Computed values

* NiAs [Cmc2₁]: revPBE (remark: doubtful) density of states N(E) averaged over approximately EF ± 0.4 eV 0.635 states/eV per atom, E − E(P63/mmc) -2.14 meV atom⁻¹
* SnCSiO₆ [P2]: GGA-PBE harmonic mean of the directional hole effective masses 2.304 m_e
* wurtzite InAs [P6₃mc]: GGA-PBEsol heat of formation -0.2 eV per atom; vs experiment: InAs (F-43m): formation enthalpy = -58.6 kJ/mol (298 K)
* Nb₆PtAu [Pm3̄], -0.8% biaxial strain in the (001) plane: GGA-PBE V/N 17 Å3/atom
* Cu₁₂Sn₂SiGe [Fmm2], -1% biaxial strain in the (010) plane: MACE-MPA-0 (machine-learned potential) strain energy per atom 1.037 meV atom⁻¹, average in-plane stress (tensile positive) -1.202 GPa
* Sn₃Zn₃As₄ [P4̄2m]: r2SCAN meta-GGA volumetric mass density 5.536 g cm⁻³, mean NN distance 2.663 Å, lattice parameter a 6.201 Å, length of lattice vector c 6.646 Å, ⟨dNN⟩ (Sn site, 8-fold coordination) 3.069 Å
* InAl₂GaP₃Sb [P1]: r2SCAN meta-GGA volumetric mass density 3.964 g cm⁻³, mean NN distance 2.418 Å, lattice parameter a 7.049 Å, cell length b 8.112 Å, length of lattice vector c 8.124 Å, ⟨dNN⟩ (P site, 4-fold coordination) 2.449 Å
* BaSrTi₂O₆ [Amm2]: rSCAN calculated energy band gap 2.5 eV; vs experiment: Ba0.5Sr0.5TiO3 (alloy, Pm-3m): optical gap = 3.05 eV (film, spin-coated at 5500 rpm on Si, annealed at 850 C, Tauc plot from reflectance)
* CaHfRu₄Ge₄ [C2/m]: MACE-MPA-0 (machine-learned potential) bulk modulus 123 GPa
* orthorhombic PdSi: GGA-PBEsol lattice parameter a 5.544 Å, cell length b 3.447 Å, length of lattice vector c 6.087 Å, volumetric mass density 7.680 g cm⁻³, mean NN distance 2.431 Å, shortest Pd–neighbor distance in the first coordination shell 2.431 Å; vs experiment: a = 5.599, b = 3.381, c = 6.133 Å (diffraction, on the paper's own axes), density = 7.693 g/cm³ (MnP type, X-ray density)
* ScMoMnCo [P4mm]: PET-OMat-S (machine-learned potential) heat of formation -0.1 eV per atom
* α-quartz GeO₂ [P3₂21]: r2SCAN meta-GGA V/N 14 Å3/atom; vs experiment: volume = 13.54 Å³/atom (298 K, diffraction)
* cubic SrVO3 [Pm-3m]: GGA-PBEsol lattice parameter a 3.811 Å, volumetric mass density 5.596 g cm⁻³, mean NN distance 2.063 Å, shortest O–neighbor distance in the first coordination shell 1.906 Å, first-shell O bond distance (max.) 1.906 Å; vs experiment: a = 3.842 Å (diffraction)
* PtPdSi₂ [Pmc2₁]: GGA-PBE lattice parameter a 3.558 Å, cell length b 6.099 Å, length of lattice vector c 5.629 Å, volumetric mass density 9.725 g cm⁻³, mean NN distance 2.450 Å, shortest Pt–neighbor distance in the first coordination shell 2.434 Å
* MoO₃ [Cmcm], +1% biaxial strain in the (010) plane: rev-vdW-DF2 strain energy per atom 3.044 meV atom⁻¹, average in-plane stress (tensile positive) 4.010 GPa
* LiInNF [R3m]: PBE+D3(BJ) volumetric mass density 5.026 g cm⁻³, mean NN distance 2.105 Å, lattice parameter a 3.407 Å, length of lattice vector c 15.26 Å, ⟨dNN⟩ (Li site, 3-fold coordination) 2.123 Å
* TaNbO₅ [P2/m]: GGA-PBEsol shortest O–neighbor distance in the first coordination shell 1.805 Å, first-shell O bond distance (max.) 1.922 Å
* Cd6SeTe5 [Cm]: GGA-PBEsol polycrystalline shear wave velocity 1.565 km/s, elastic Debye temperature θD 163.1 K
* MgAg₆Cl₈ [Fm3̄m]: GGA-PBE electron effective mass m* 0.29 m_e
* GaAlNSb [P3m1]: GGA-PBEsol heat of formation 0.0 eV per atom
* chalcopyrite ZnGeAs₂, -3% uniaxial strain along [001], other dimensions held: CHGNet 0.3.0 (machine-learned potential) frequency of the lowest Γ-point optical mode (negative values denote imaginary frequencies) -51.72 cm-1
* Ca₂H₃PO₆ [P6̄2m]: PBEsol+D3(BJ)-ATM (remark: doubtful: it includes the strain energy of another functional's geometry) heat of formation -2.1 eV per atom
* antifluorite Na₂Se, +2% biaxial strain in the (110) plane: PBEsol+SOC electron effective mass m* 0.22 m_e
* γ′-Fe₄C: PET-OMat-S (machine-learned potential) V/N 11 Å3/atom
* CaAg₄Bi₂ [R3̄m]: GGA-PBE V/N 24 Å3/atom
* MgGeO3 [C2/m]: GGA-PBE (remark: doubtful) harmonic mean of the directional hole effective masses 3.012 m_e
* V4CN3 [P3m1], at 4.5 GPa: r2SCAN meta-GGA V/N 11 Å3/atom
* ordered Si₀.₅Sn₀.₅ [P6̄m2]: SCAN V/N 27 Å3/atom
* Rb₂SrPbBr₆ [P2₁/c], -1.2% uniaxial strain along [100]: GGA-PBE V/N 40 Å3/atom
* WMo3S7Te [P3m1], +2% biaxial strain in the (0001) plane: r2SCAN meta-GGA (remark: doubtful: the gap is so narrow that the bands may be crossed or inverted) calculated smallest direct gap 0.898 eV
* ordered W₀.₅Mo₀.₅N [P3̄m1], +3% biaxial strain in the (11-20) plane: GGA-PBE density of states N(E) averaged over approximately EF ± 0.4 eV 0.519 states/eV per atom, strain energy per atom 39.16 meV atom⁻¹, average in-plane stress (tensile positive) 19.93 GPa
* Bi2Te2Se, sheet, +3% biaxial strain in its plane: DFT-LDA electron effective mass m* 0.08 m_e